Computed values

* Li2MnBr4 (Cmmm): r2SCAN+U shifted to the HSE06 gap refractive index na at 589 nm 1.88, refractive index along the b axis at 589 nm 1.89, nc(589 nm) 1.90
* Ca3CdS4 (P4/mmm): r2SCAN shifted to the HSE06 gap ordinary index no at 589 nm (E ⊥ c) 2.43, nc(589 nm) 2.40
* K2Mg2O3 (P2_1/c): r2SCAN shifted to the HSE06 gap refractive index at 589 nm in a direction 39° from the a axis 1.66, refractive index at 15° from [001] at a wavelength of 589 nm 1.67, refractive index along the b axis at 589 nm 1.68
* Rb3La2YSe6 (C2/m): r2SCAN+rVV10 shifted to the HSE06 gap index of refraction at 589 nm for light polarized perpendicular to the ab-plane 2.27, refractive index along the b axis at 589 nm 2.42, refractive index na at 589 nm 2.42
* AcSAt (R-3m): r2SCAN shifted to the HSE06 gap + SOC ordinary index no at 589 nm (E ⊥ c) 2.36, nc(589 nm) 2.32
* Ni2Mn3Sb(PO4)6 (P1): r2SCAN+U shifted to the HSE06 gap refractive index at 44° from [001] at a wavelength of 589 nm 1.79, refractive index at 589 nm in a direction 30° from the a axis 1.82, 589 nm refractive index along an indicatrix axis inclined at 4° to b 1.85
* Li5RhO4 (P2/m): r2SCAN shifted to the HSE06 gap refractive index at 42° from [001] at a wavelength of 589 nm 2.01, refractive index at 589 nm in a direction 43° from the a axis 2.07, refractive index along the b axis at 589 nm 2.12
* Rb3LiMg2Cl8 (P-3m1): r2SCAN+rVV10 shifted to the HSE06 gap ordinary index no at 589 nm (E ⊥ c) 1.61, nc(589 nm) 1.62
* La(SH)S (P21/m): r2SCAN shifted to the HSE06 gap index of refraction at 589 nm for light polarized perpendicular to the ab-plane 2.28, refractive index along the b axis at 589 nm 2.33, refractive index na at 589 nm 2.40
* Li8CrS6 (P6_3cm): r2SCAN shifted to the HSE06 gap ordinary index no at 589 nm (E ⊥ c) 2.36, nc(589 nm) 2.24
* NaSi2O4(OH)·H2O (Fdd2): r2SCAN shifted to the HSE06 gap refractive index na at 589 nm 1.49, refractive index along the b axis at 589 nm 1.51, nc(589 nm) 1.52 [experiment: refractive index 1.507 (at 589 nm, middle principal value), refractive index 1.523 (at 589 nm, greatest principal value)]
* C28H28CoN2O6 (P-1): r2SCAN+rVV10 shifted to the HSE06 gap 589 nm refractive index along an indicatrix axis inclined at 28° to b 1.59, 589 nm index of refraction with vibration direction approximately normal to (100) 1.90, refractive index at 20° from [001] at a wavelength of 589 nm 2.09
* As6O13 (P2_1/m): r2SCAN shifted to the HSE06 gap refractive index at 589 nm in a direction 17° from the a axis 2.10, refractive index at 16° from [001] at a wavelength of 589 nm 2.16, refractive index along the b axis at 589 nm 2.16
* PaF4 (P-421c): r2SCAN shifted to the HSE06 gap ordinary index no at 589 nm (E ⊥ c) 1.66, nc(589 nm) 1.69
* Sr3Mn2Cu2Sb4 (P-3m1): r2SCAN+rVV10 shifted to the HSE06 gap ordinary index no at 589 nm (E ⊥ c) 4.35, nc(589 nm) 4.21
* C9H14Cl4 (P-1): r2SCAN+rVV10 shifted to the HSE06 gap refractive index along the b axis at 589 nm 1.66, nc(589 nm) 1.70, refractive index at 589 nm normal to the bc plane 1.74